Volume, by material and method

### CsPrMo2O8 (Pccm)
| source | value | notes |
|---|---|---|
| HSE06 hybrid DFT | 17.57 Å³/atom | calculated |
| r2SCAN meta-GGA | 17.21 Å³/atom | calculated |
| expt. | 16.91 Å³/atom | diffraction |

### C28H12F4N4O2S2 (P-1)
| source | value | notes |
|---|---|---|
| r2SCAN+D3(BJ) | 10.95 Å³/atom | calculated |
| rVV10 | 10.93 Å³/atom | calculated |
| r2SCAN+D3(BJ)-ATM | 11.07 Å³/atom | calculated |
| r2SCAN+D4 | 11.03 Å³/atom | calculated |
| PET-MAD-S 1.6+D3(BJ) (machine-learned potential) | 11.29 Å³/atom | calculated |
| expt. | 11.58 Å³/atom | 298 K, diffraction |

### CaNiGa2 (Cmcm)
| source | value | notes |
|---|---|---|
| SevenNet-l3i5 (machine-learned potential) | 18.26 Å³/atom | calculated |
| DFT (PBE) | 18.4 Å³/atom | calculated |
| r2SCAN+rVV10 | 17.68 Å³/atom | calculated |
| DFT (PBEsol) | 17.48 Å³/atom | calculated |
| r2SCAN meta-GGA | 17.96 Å³/atom | calculated |
| expt. | 18.29 Å³/atom | 293 K, diffraction |

### Rb4V6O12(TeO6)(TeO3)2 (R-3c)
| source | value | notes |
|---|---|---|
| r2SCAN meta-GGA | 16.46 Å³/atom | calculated |
| expt. | 16.25 Å³/atom | 296 K, diffraction |